KCdAu3(CN)6 (P312): theory against experiment

Volume: measured: 19.70 Å³/atom (295 K, diffraction); 19.72 Å³/atom (300 K, diffraction); 19.53 Å³/atom (205 K, diffraction) | calculated: r²SCAN 19.67 Å³/atom; r²SCANh 19.86 Å³/atom